With PET-OMat-S (machine-learned potential), we obtain for CaBe2Ge2-type LaNi$_2$As$_2$ a volume per atom of 17.2 A^3/atom. Calculations on Si$_3$C$_5$ (P$\bar{4}$3m) with HSE06 yield a computed band gap of 2.30 eV. Calculations on SnWO$_5$ (I4mm) with HSE06 yield a computed band gap of 3.57 eV. Calculations on SnSiO$_4$ (P2$_1$) (+1.5% axial strain in the [001] direction) with MACE-MPA-0 (machine-learned potential) yield an E(ε) − E(0) of 0.472 meV atom⁻¹ and a uniaxial tensile stress (negative in compression) of 0.565 GPa. With PBEsol, we obtain for Sn3PtS8 (R-3m) a heat of formation of -0.45 eV atom⁻¹. Calculations on W$_4$S$_5$Se$_3$ (Cm) (+1% axial strain in the [001] direction) with PBE+D3(BJ) yield a unit-cell edge length a of 25.39 Å, a length of lattice vector b of 3.194 Å, a length of lattice vector c of 5.594 Å, a density of 8.501 g cm⁻³, a mean NN distance of 2.441 Å and a distance from tungsten to the closest atom in its first coordination shell of 2.404 Å. In the lab, CdS (P63mc) shows a volume of 25.12 Å³/atom (diffraction). With CHGNet 0.3.0+D3(BJ) (machine-learned potential), we obtain for wurtzite CdS (P63mc) a volume per atom of 25.3 A^3/atom. Calculations on SnSi$_2$O$_6$ (C2) with AM05 yield a directionally averaged hole effective mass (harmonic mean) of 2.774 m₀. With r²SCAN, we obtain for YScInN$_3$ (Imm2) a heat of formation of -1.35 eV atom⁻¹. With HSEsol, we obtain for KGaSe$_2$ (I$\bar{4}$2d) a computed minimum direct band gap of 2.648 eV. Calculations on InGaS$_2$ (P6$_3$mc) with PBE+D3(BJ) yield a directionally averaged hole effective mass (harmonic mean) of 0.317 m₀, a G$_H$ of 18.71 GPa, a modulus of elasticity (Hill average) of 46.95 GPa, a c$_{11}$ of 88.22 GPa and a c$_{12}$ of 26.11 GPa. Calculations on MgCdNF (P3m1) with PBE yield a heat of formation of -1.05 eV atom⁻¹.